[PBEsol] GaCuV2 [P21/m], (010) surface, 9.4 Å film: calculated band gap = 0.00 eV
[HISS] Rh8Cr [I4/mmm]: calculated band gap = 0.00 eV
[HSE06] Zn8Ir [I4/mmm], (100) surface, 16.3 Å film: calculated band gap = 0.00 eV
[HSE12] CrTiZrN3 [I4mm], (110) surface, 8.7 Å film: calculated band gap = 0.00 eV
[r2SCAN+D3(BJ)-ATM+SOC] Mg2Y [I41/amd], (001) surface, 6.9 Å film: calculated band gap = 0.00 eV
[HSE06] SnPdSe2 [R-3m]: calculated band gap = 0.00 eV
[r2SCAN+SOC] Sn2IrRhBa [P4/nmm], (100) surface, 9.2 Å film: calculated band gap = 0.00 eV
[HSE06] Nb4Sr5O15 [P-3m1]: calculated band gap = 4.16 eV; vs experiment: Nb4Sr5O15 (P-3c1): optical gap 4.04 eV (at an unstated temperature, from the onset of diffuse reflectance, on a powder)
[HSE06] InAuNi2Sb [P3m1], (11-20) surface, 6.3 Å film: calculated band gap = 0.00 eV
[HISS] TaTiSb [I4/mmm], (100) surface, 8.0 Å film: calculated band gap = 0.00 eV
[EV93] Zr2NiSi2 [C2/m], (010) surface, 7.7 Å film: calculated band gap = 0.00 eV
[HSE06] AlLa2Si [Amm2]: calculated band gap = 0.00 eV
[vdW-DF-C09] MnAu4Ag [P4/mmm] (remark: not the ground state): calculated band gap = 0.00 eV
[HSE06] GaO [Imm2], (110) surface, 8.6 Å film: calculated band gap = 0.00 eV
[r²SCAN] FeCaBa2Se6 [C2/m]: calculated band gap = 0.32 eV
[HSE06] Zr3PbBa2O9 [C2]: calculated band gap = 4.77 eV
[PBEsol] TlRuTeO6 [P312]: calculated band gap = 0.00 eV
[HSEsol+SOC] CoLaBN [P4/nmm], (100) surface, 16.6 Å film: calculated band gap = 0.00 eV
[HISS] D019 AlTi3, (10-11) surface, 10.1 Å film: calculated band gap = 0.00 eV; vs experiment: bulk AlTi3 (P63/mmc): band gap 0 eV (metallic, no gap)
[HSE06] Nb2TiZr2N5 [I4mm], (110) surface, 8.8 Å film: calculated band gap = 0.00 eV
[HSE06] Y2S2Te [Immm]: calculated band gap = 2.62 eV
[HSE06] Ni3Pd [R-3m], (11-20) surface, 7.7 Å film: calculated band gap = 0.00 eV
[HSEsol] Co3Nb, (0001) slab, about 14 Å thick, with Ir for the outermost Co: calculated band gap = 0.00 eV
[HSE06@PBE] ordered AgInTe1.5S0.5 [C2]: calculated band gap = 0.93 eV
[HSE06] La2Pd6Zn [P-3m1], (10-11) surface, 7.6 Å film: calculated band gap = 0.00 eV
[HSE03] GaAl2Fe9 [P-3m1]: calculated band gap = 0.00 eV
[PBEsol] Cu3Si, (0001) slab, about 8 Å thick, with Pd for the outermost Cu: calculated band gap = 0.00 eV
[HSE06] InAgIrMg [F-43m], (110) surface, 6.8 Å film: calculated band gap = 0.00 eV
[HSE06] AuPt3 [Pmmm]: calculated band gap = 0.00 eV
[HSE06] ZrNbN [P4/nmm], (100) surface, 6.6 Å film: calculated band gap = 0.00 eV
[HISS] Bi2La3S [P-3m1], (11-20) surface, 6.7 Å film: calculated band gap = 0.00 eV
[HSE06] Au4Bi4O4Se3S [Imm2]: calculated band gap = 0.40 eV